r2SCAN meta-GGA run on triclinic GaIr8Si3Zn4 (P1, no. 1) finished: calculated band gap = 0.00 eV
HSE06 hybrid DFT run on tetragonal Na2O4PRb (I-42m, no. 121) finished: calculated band gap = 6.02 eV
an optimally tuned hybrid with spin-orbit coupling run on orthorhombic Ba5O2Sb2 (Amm2, no. 38) finished: calculated band gap = 1.03 eV
r2SCAN meta-GGA run on HfTa4C5 (I4/m) finished: calculated band gap = 0.00 eV
HSE06 hybrid DFT run on orthorhombic MgO6Ta2 (Pbcn, no. 60) finished: calculated band gap = 4.90 eV [lab value: MgO6Ta2 (P42/mnm): optical gap 4.28 eV (at an unstated temperature, from the absorption edge in transmission, on a single crystal)]
HSE06 hybrid DFT run on orthorhombic Cu2PaRbS4 (Ama2, no. 40) finished: calculated band gap = 1.69 eV
HSE06 hybrid DFT run on trigonal Br16H2Mg9O2S24W12 (P3, no. 143) finished: calculated band gap = 2.08 eV
GW (G₀W₀@r²SCAN) run on rhombohedral NaScTe2 (R-3m, no. 166), start: r²SCAN finished: calculated band gap = 2.00 eV [lab value: band gap 1.2 eV (powder, optical absorption)]
DD-RSH-CAM with spin-orbit coupling run on tetragonal BaS4W (I41/acd, no. 142) finished: calculated band gap = 3.76 eV
HSE06 hybrid DFT run on Ca8As2S5 (I4/mmm) finished: calculated band gap = 0.00 eV
HSE06 hybrid DFT run on geikielite (MgO3Ti) finished: calculated band gap = 5.31 eV [lab value: band gap 3.7 eV (298 K)]
HSE06 hybrid DFT run on triclinic Ca8(OH)14Te·H2O (P1, no. 1) finished: calculated band gap = 4.03 eV